Simulation summary

wüstite (FeO) by GGA-PBEsol => electronic DOS in a window of about ±0.4 eV centered on the Fermi energy 0.744 states/eV per atom, spin polarization around the Fermi energy -80.56 %, max. atomic spin moment m$_s$ 3.534 μB [observed: ordered moment = 4.03 μB (for Fe, for the composition Fe₀.₉₉O, at 8 K, by neutron diffraction, on a powder)]
Au$_3$BaSi [I4mm, #107], neutral C interstitial (C$_{i}$), 25-atom cell by MGGAC => electronic DOS in a window of about ±0.4 eV centered on the Fermi energy 0.378 states/eV per atom
Ni$_9$Ti$_2$Zr [C2/m, #12], Mo substitutional on Ti (MoTi), 1 in 6 by GGA-PBEsol => electronic DOS in a window of about ±0.4 eV centered on the Fermi energy 0.459 states/eV per atom
O$_7$Ta$_2$Th [C2/m, #12], N substitutional on O (NO) (site 1 of 7), 1 in 28 by HSE => calculated largest energy gap near the Fermi level 2.668 eV, calculated energy gap between occupied and unoccupied states 2.668 eV, net spin magnetic moment per cell 1 μB, max. atomic spin moment m$_s$ 0.677 μB
MgPt2Zn2Ga2 [R-3m] by r2SCAN-L => electronic DOS in a window of about ±0.4 eV centered on the Fermi energy 0.267 states/eV per atom
SiTe [Cmc21], sheet, 2 layers by HSE06+D3 => calculated VBM–CBM gap 1.15 eV [observed: bulk SiTe (amorphous): optical gap = 1.24 eV (mobility edge to mobility edge transition, pump-probe reflectivity)]
AuIn$_3$ [Fm-3m, #225] by PET-OMAD-S (machine-learned potential) => maximum phonon frequency at Γ (simulation cell) 104.2 cm-1
Ga$_5$IrZr$_3$ [P31m, #157], neutral vacant Ga site (VGa) (12-fold site), 27-atom cell by HSE => electronic DOS in a window of about ±0.4 eV centered on the Fermi energy 0.287 states/eV per atom
I$_3$Y, 2D form by vdW-DF-cx => VBM depth below vacuum 6.57 eV
Ir$_3$O$_8$Ru [R-3, #148], neutral vacant O site (VO) (next to 2 Ir and 1 Ru), 24-atom cell by GGA-PBEsol (remark: doubtful: the average over energy may be far from the value at the Fermi level itself, and can even change the other way) => electronic DOS in a window of about ±0.4 eV centered on the Fermi energy 0.616 states/eV per atom
PtY$_2$Zn$_3$ [Pmm2, #25], neutral vacant Zn site (VZn) (next to 1 Pt and 2 Zn), 24-atom cell, from the pure elements by r2SCAN+D3(BJ)-ATM => defect formation enthalpy ΔH$_f$ 1.65 eV
Ge$_4$SiSn [Cm, #8], (010)-oriented surface, 8.2 Å film, hydrogen-capped by r²SCAN => surface energy referenced to the bulk and molecular H$_2$ 0.294 J m-2
wolframite-type ScNbO4 [P2/c], (010) surface, 17.0 Å film by GGA-PBEsol => electron affinity χ 3.45 eV
PtCu2 [P-3m1], (10-10) surface, 9.2 Å film by r²SCAN => average nearest-neighbor distance ⟨d$_{NN}$⟩ 2.518 Å, height difference between the highest and lowest nuclei in the film 8.457 Å, min. internuclear distance 2.443 Å
Ag$_3$Au$_4$Bi [Pmma, #51], Li substitutional on Au (LiAu) (site 1 of 2), 1 in 16 by HSE12s => electronic DOS in a window of about ±0.4 eV centered on the Fermi energy 0.235 states/eV per atom
GaNO$_2$Zn$_2$ [Cmc2$_1$, #36], Cd substitutional on Ga (CdGa), 1 in 6 by r²SCAN => a 9.726 Å, unit-cell edge length b 5.622 Å, cell length c 5.243 Å, average bond length at the dopant site (4 nearest neighbors) 2.163 Å, volume change per atom 2.078 %